PW91 predicts that rhombohedral Al1 Cu1 (space group R-3m, #166) (uniaxial strain ε = +1.2% along [0001]) has a V/N of 14 Å^3/atom. Experiment gives unstrained Al1 Cu1 (C2/m) a volume of 14.03 Å³/atom (diffraction). PBEsol predicts that MnFeNi2 (space group I-4m2) (remark: not the ground state) has a V/N of 11 Å^3/atom. PBE gives L10 FePt (space group P4/mmm) a V/N of 14 Å^3/atom. As measured, FePt (P4/mmm) has a volume of 13.70 Å³/atom (diffraction). SevenNet-0 (machine-learned potential) gives monoclinic ordered Hf0.5Zr0.25Ti0.25O2 (space group Cm, #8) (-2% equibiaxial strain in (010)) a V/N of 13 Å^3/atom. PBE predicts that AuCuAl4 (space group Cccm) has a V/N of 16 Å^3/atom. rigid-ion Morse (force field) gives monoclinic Co5 Mg1 O6 (space group Cm, #8) a V/N of 12 Å^3/atom. rigid-ion Morse (force field) gives anatase-type zirconium(IV) oxide a V/N of 14 Å^3/atom. Experimentally, ZrO2 (P21/c) has a volume of 11.88 Å³/atom (diffraction). PBE gives rhombohedral Cd4 Mg3 O7 (space group R3m, #160) a V/N of 15 Å^3/atom. LDA gives Mg2Sc2AlGaO8 (space group Pm) a V/N of 11 Å^3/atom. MACE-MPA-0 (machine-learned potential) gives HfTi2NbN4 (space group Pmm2) (at 3 GPa) a V/N of 10 Å^3/atom. MACE-MPA-0 (machine-learned potential) predicts that trigonal Be3 Cd1 S2 Se2 (space group P3m1, #156) (pressure: 8 GPa) has a V/N of 17 Å^3/atom. PBE+U predicts that tetragonal Ba3 Cr2 O6 (space group I4/mmm, #139) has a V/N of 16 Å^3/atom. GFN1-xTB (tight binding) gives bulk Janus 3R-MoSSe (+1% equibiaxial strain in (0001)) (remark: doubtful: it relaxed to a cell whose proportions differ from the given one's by over 8%) a V/N of 19 Å^3/atom. PBE predicts that rock-salt stannous telluride (space group Fm-3m, #225) has a V/N of 33 Å^3/atom. In experiments on SnTe (Fm-3m), the volume is 31.55 Å³/atom (diffraction). PBEsol gives InAl3P2As2 (space group R3m) (at 1 GPa) a V/N of 23 Å^3/atom. PET-OMat-S (machine-learned potential) predicts that V3Fe3Co2 (space group P-4m2) has a V/N of 12 Å^3/atom. PBEsol gives cubic Al1 La2 O6 Ru1 (space group Fm-3m, #225) a V/N of 11 Å^3/atom. PBEsol gives orthorhombic Al1 In2 N3 (space group Cmc21, #36) a V/N of 14 Å^3/atom. r2SCAN predicts that tetragonal Nb1 O6 Sr2 Ti1 (space group I4/m, #87) (uniaxial strain ε = -2% along [100]) has a V/N of 12 Å^3/atom. rev-vdW-DF2 predicts that trigonal Hf3 S2 Se3 Te1 (space group P3m1, #156) (+1.2% equibiaxial strain in (0001)) has a V/N of 25 Å^3/atom. PBE predicts that orthorhombic ordered Hf0.5Ti0.5GeSi (space group F222, #22) (+1.2% equibiaxial strain in (001)) has a V/N of 16 Å^3/atom. WC gives WVO4 (space group Cmmm) a V/N of 10 Å^3/atom. PBEsol gives tetragonal Co1 Mo1 Si2 Zr1 (space group I-4m2, #119) (+0.5% equibiaxial strain in (001)) a V/N of 15 Å^3/atom. PBEsol predicts that monoclinic Pb1 S2 Sn1 (space group Cm, #8) (-4.5% equibiaxial strain in (010)) has a V/N of 23 Å^3/atom.